formula	space group	system	experiment	theory	remark	calculated Eg (direct) [eV]
Ag4WO4	I4/mmm	-	-	HSE06@PBE	-	1.185
GeSi2N4	P2_1/m	(001) surface, 13.6 Å film	-	HSE06@PBE	-	4.484
CdHgZnSe3	P3m1	(11-20) surface, 8.4 Å film	-	HSE06 hybrid DFT	-	2.051
Ga3P2Sb	P3m1	(11-20) surface, 4.0 Å film	Ga3P2Sb (alloy, F-43m): band gap = 1.7 eV (film, spectroscopic ellipsometry)	HSE06 hybrid DFT	-	2.484
ilmenite-type LiAsO3	-	-	-	DFT (PBE)	-	4.008
Pb2SeTe	P-1	-	PbSe0.5Te0.5 (alloy, Fm-3m): band gap = 0.3 eV (300 K, optical gap)	HSE06@PBE	-	0.905
rutile HfO2	-	-	HfO2 (monoclinic, P21/c): smallest direct gap = 5.61 eV (powder, 300 K, diffuse reflectance)	TPSS	-	4.102
NbS2Cl2	C2/m	-	-	optB88-vdW	-	1.249
Li2Te	-	(111)-oriented slab, about 11 Å thick	-	HSE03	-	3.602
CsKH2F4	I422	(100) surface, 11.9 Å film	-	HSE06@PBE	doubtful: the cells may differ in a second way, such as a distortion that only some of them made, so their differences needn't come from the stated change	8.491
Sn2Pt2S7Se	Cm	2D form, 2 layers	-	PBE+D3(BJ)	-	1.352
Be3ZnS2Te2	R3m	-	-	DFT (PBEsol)	-	1.560
Ga2Al3NP4	Cm	(010) surface, 5.6 Å film	-	HSE06@PBE	-	1.549
ZnSe	-	-	band gap = 2.6 eV (0 K)	HSEsol	-	2.381
orthorhombic SrZrO3	Pnma	(001) surface, 8.6 Å film	-	TPSS	-	3.685
CdI2-type PtO2	-	-	-	HSE06@PBE	-	3.421